Calculated properties

Task: estimate the SCAN0 result for ordered In₀.₄Ga₀.₄Al₀.₂P (I4̄m2, tetragonal) (in the In₂Ga₂AlAs₅ lattice).
Answer: theoretical lowest direct bandgap 2.246 eV

As measured, unstrained CdTe (F-43m) has a band gap of 1.56 eV (0 K).
Q: What does DD-RSH-CAM+SOC give for zinc-blende CdTe (F4̄3m, cubic) (+1.6% uniaxial deformation along [110])?
A: The theoretical lowest direct bandgap is 1.446 eV.

Task: estimate the HSE06 hybrid DFT result for Ga₂AlNP₂ (I4̄m2, tetragonal) (-3% uniaxial deformation along [001]).
Answer: theoretical lowest direct bandgap 1.780 eV

Experimentally, MgTe (F-43m) has a band gap of 3.5 eV (quoted in the Experimental column of Table 1).
Task: estimate the HSE06+D3(BJ) result for MgTe (P3̄m1, trigonal).
Answer: theoretical lowest direct bandgap 2.698 eV

Task: estimate the DD-r²SCANH result for InGaAlAs₃ (Imm2, orthorhombic) (in the InGaAlP₃ lattice).
Answer: theoretical lowest direct bandgap 2.083 eV

Q: What does rVV10 give for Sc₂O₂Se (P3̄m1, trigonal) (-3% uniaxial deformation along [0001])?
A: The theoretical lowest direct bandgap is 2.108 eV.

In the lab, unstrained WS2 (3R, R3m) shows a smallest direct gap of 2.06 eV (77 K, A exciton transition energy, exciton binding not added).
Q: What does HSE06+D3(BJ) give for 3R-WS₂ (+3.6% uniaxial deformation along [112̄0])?
A: The theoretical lowest direct bandgap is 2.127 eV.

Q: What does HSE06 hybrid DFT give for Ag3NbS2TeSe (Cm) (-1% biaxial strain in the (001) plane)?
A: The theoretical lowest direct bandgap is 2.505 eV.